Calculated properties

| Crystal | Symmetry | System | Functional | Remark | Result | experiment |
|---|---|---|---|---|---|---|
| Mn5Ge3 | P63/mcm | on the lattice of Mn5Si3 | DFT-PBE | - | nearest-neighbor distance averaged over all atoms 2.387 angstrom; average Ge-site bond length (11 nearest neighbors) 2.534 angstrom | - |
| Sc<sub>2</sub>MgO<sub>4</sub> | R3m, No. 160 | at 2.5 GPa | SevenNet-l3i5 (machine-learned potential) | - | atomic volume 12 Å³/atom | - |
| InGaS<sub>2</sub> | P6<sub>3</sub>mc, No. 186 | - | PBE+D3 | - | lowest optical-branch frequency at the BZ center (negative for an imaginary mode) -57.95 1/cm | - |
| SrMg2N2 | P4mm | -1.5% uniaxial strain along [100] | SevenNet-l3i5 (machine-learned potential) | - | atomic volume 17 Å³/atom | - |
| Mn<sub>2</sub>HfTiO<sub>6</sub> | R3, No. 146 | - | DFT (LDA) | doubtful | m<sub>h</sub>* (harmonic average over directions) 5.186 mₑ | - |
| GeSi4C5 | R3m | - | DFT (r2SCAN) | doubtful: it includes the strain energy of another functional's geometry | enthalpy of formation -0.2 eV atom⁻¹ | - |
| RbBe<sub>2</sub>BO<sub>3</sub>F<sub>2</sub> | R32, No. 155 | -1.2% (0001) biaxial strain | PET-OMat-S+D3(BJ) (machine-learned potential) | - | ΔE vs. the undeformed cell 2.949 meV atom⁻¹; avg. in-plane stress (+ = tension) -3.129 GPa | - |
| Bi<sub>4</sub>S<sub>3</sub>Te<sub>3</sub> | R3m, No. 160 | -0.5% (0001) biaxial strain | MACE-MPA-0+D3(BJ) (machine-learned potential) | - | atomic volume 29 Å³/atom | - |
| InAl5Sb2As4 | Pmm2 | - | DFT-PBEsol | - | atomic volume 26 Å³/atom | - |
| ScInN2 | P4/nmm | - | WC | - | electron band mass 0.31 mₑ | - |
| KSrCO<sub>3</sub>F | P-6m2, No. 187 | - | DFT-PBE | - | lowest optical-branch frequency at the BZ center (negative for an imaginary mode) 66.10 1/cm; average ε<sub>∞</sub> 2.307; long-wavelength refractive index n<sub>∞</sub> averaged over polarisation directions 1.519; optical anisotropy Δn (n<sub>e</sub> − n<sub>o</sub>) -0.119 | size of the birefringence = 0.1049 (at 1064 nm, refractive indices measured at five wavelengths) |
| PbGe | P63mc | on the lattice of SnGe | SevenNet-l3i5 (machine-learned potential) | - | bulk elastic modulus 98 GPa | - |